When Nb5MoTe4 in Cmmm (pair: Mo Nb) is calculated with a learned potential, in random cells that it relaxed and DFT didn't, the ordering energy from a machine-learning potential, with cells relaxed by the potential rather than by DFT is 21 meV/atom. When SrCO3 (Pnma) is measured, the volume is 12.95 Å³/atom (diffraction). We ran HSE06 on calcite-type strontium carbonate in R-3c and found that its mean atomic volume is 14.5 Å3/atom. When NiHf6Te8 in R-3 is calculated with HSE06, the theoretical bandgap is 0.00 eV. When AgBeGaO3 in R3m is calculated with r2SCAN, the ΔHf is -1.89 eV/atom. Experiment gives InCl (P213) a volume of 29.56 Å³/atom (diffraction). When indium monochloride in Cmcm is calculated with HSE06+D3, the mean atomic volume is 28.1 Å3/atom. When KNaBaCu4O8 in Fmm2 is calculated with r2SCAN+U, the ΔHf is -1.25 eV/atom. We ran r2SCAN on the Au4Zn (001) surface in C2/m and found that its surface energy σ is 0.85 J m⁻². When the Hf4Au3AlN2 (0001) surface in P-3m1 is calculated with r2SCAN (remark: on (0001), with the saddle 0.39 eV below the gas), the r2SCAN activation energy for H2O dissociation from the gas phase is 0.00 eV. We ran r2SCAN on BeIn2O4 in Pnma and found that its theoretical Eg^dir is 2.59 eV. When CuAuAl2O4 in P-6m2 is calculated with r2SCAN, the crystal density is 7.46 g/cm³, the E_compound − E_competing phases is 77 meV/atom and the cohesive energy is 5.42 eV/atom. When NaBa7Sr16Fe16N32 in Pm is calculated with r2SCAN, the magnetic moment per atom is 0.00 μB/atom. When Ti6TaPd9 in P2/m (no spin) is calculated with r2SCAN, the mean atomic volume is 15.6 Å3/atom. When the Pd3Pb3Bi4 (111) surface in P4/m is calculated with r2SCAN, the surface energy σ is 0.49 J m⁻². We ran r2SCAN+U on MgFe3Ge2O8 in R-3m and found that its ΔG(*OH) is -0.73 eV. When the (100) surface of antiperovskite La3InO in Pm-3m is calculated with RPBE (remark: on the La2O side of (100), next to In and La), the RPBE activation energy for N2* dissociation is 1.30 eV and the N2 dissociation TS energy (RPBE) is -0.63 eV. We ran r2SCAN on double perovskite strontium aluminum tantalate in Fm-3m and found that its crystal density is 6.74 g/cm³, its E_compound − E_competing phases is -55 meV/atom and its cohesive energy is 6.59 eV/atom. We ran r2SCAN on SrZr2N3 in P6_3/mmc and found that its shear modulus G is 106 GPa and its Young's modulus (Y) is 266 GPa. When the Ni4MnRe2As4TeO26 (001) surface in P-1 is calculated with r2SCAN+U+rVV10, the electron affinity χ from a semilocal functional is 6.49 eV and the semilocal IP is 9.19 eV. We ran HSE06 on RuSbI in P2_13 and found that its theoretical bandgap is 0.97 eV. We ran r2SCAN on PrErO3 in Pnma and found that its mean atomic volume is 14.7 Å3/atom. When Sr3B2N4 in Pm-3m is calculated with r2SCAN+rVV10, the ΔHf is -1.33 eV/atom. When Zr4SiCN4 in P3m1 is calculated with r2SCAN, the magnetic moment per atom is 0.00 μB/atom. When MgNi2O4 in Pmma is calculated with r2SCAN+U, the maximum local magnetic moment is 1.69 Bohr magnetons, the volume magnetization μ0M is 0.00 T and the magnetic energy difference ΔE = E_other − EFM (lowest-energy other order) is -34 meV per magnetic atom. When the NaLiCdSnS4 (112) surface in P2/m is calculated with r2SCAN+rVV10, the electron affinity χ from a semilocal functional is 4.75 eV and the semilocal IP is 5.52 eV.